{"formula": "Cd3ZnSe3Te", "sg": "Pm", "xc": "r2SCAN+rVV10+SOC", "remark": "doubtful: it includes the strain energy of another functional's geometry", "heat of formation [eV/atom]": -0.68}
{"formula": "In2AlMnSr", "sg": "P4/mmm", "xc": "r2SCAN", "remark": "not the ground state; doubtful", "lowest ω_opt(Γ) (< 0 if imaginary) [cm-1]": 63.02}
{"formula": "ScO2", "sg": "C2/m", "case": "under biaxial strain of +1.2% in the (001) plane", "xc": "BLYP", "me* [m_e]": 1.59}
{"formula": "CdBeGe2P4", "sg": "I-4", "xc": "r2SCAN", "a [angstrom]": 5.444, "cell length c [angstrom]": 10.74, "ρ [g/cm³]": 4.077, "mean nearest-neighbor separation [angstrom]": 2.285}
{"formula": "W3S2Se2Te2", "sg": "P3m1", "case": "under an applied pressure of 1.5 GPa", "xc": "GW (G0W0@HSE06)", "remark": "doubtful: the step to a band edge, which was taken from another method's bands, may not hold here", "theoretical min. direct gap [eV]": 2.134}
{"formula": "Sn2Cu3Co3", "sg": "Pmmm", "case": "uniaxially strained by -2% along [010]", "xc": "PBEsol+DMFT", "largest local d moment surviving at long times in the paramagnet [μ_B]": 0.716, "maximum instantaneous local moment of a d shell [μ_B]": 1.491, "m*/m_band": 2.021}
{"formula": "NaScAsH", "sg": "P63mc", "xc": "EV93", "hole eff. mass (directional harmonic avg.) [m_e]": 0.444}
{"formula": "Rb3K2LiAs2", "sg": "R-3m", "case": "on the lattice of Rb3K2LiSb2", "xc": "HSE06", "remark": "doubtful", "hole eff. mass (directional harmonic avg.) [m_e]": 1.425}
{"formula": "rutile MgF2", "case": "under biaxial strain of +1% in the (110) plane", "xc": "r2SCAN", "remark": "without LO-TO splitting", "highest optical phonon frequency at Γ [cm-1]": 509, "measured": "unstrained MgF2 (P42/mnm): highest zone-centre phonon = 515 cm⁻¹ (polarized Raman scattering at room temperature)"}
{"formula": "CuNiO2", "sg": "Pmmm", "case": "-1% uniaxial strain along [010]", "xc": "r2SCAN", "a [angstrom]": 2.803, "cell length b [angstrom]": 2.842, "cell length c [angstrom]": 15.23, "ρ [g/cm³]": 6.335, "mean nearest-neighbor separation [angstrom]": 1.890, "shortest center-to-vertex distance in the Ni coordination polyhedron [angstrom]": 1.865}
{"formula": "TaHfAlO6", "sg": "P4_2nm", "xc": "r2SCAN", "theoretical band-gap energy [eV]": 3.34}
{"formula": "FeRuSrO6", "sg": "P-31c", "case": "ε_biax = -4.5% in the (0001) plane, all other strains zero", "xc": "mBEEF", "maximum spin magnetic moment on a single atom [μ_B]": 2.375}
{"formula": "CdGeI4", "sg": "C2/m", "xc": "HSE06", "theoretical band-gap energy [eV]": 2.68}
{"formula": "Ni5Cr3", "sg": "Cmmm", "xc": "PBEsol", "remark": "doubtful", "net magnetization [μB per atom]": 0.25}
{"formula": "cubic Laves phase W2Hf", "xc": "r2SCAN", "density of states within about 0.2 eV of the Fermi energy [states/eV per atom]": 0.398}
{"formula": "Pt2Li", "sg": "Fd-3m", "xc": "HSE03", "volume per atom [Å³ per atom]": 16.7, "measured": "volume = 18.29 Å³/atom (diffraction)"}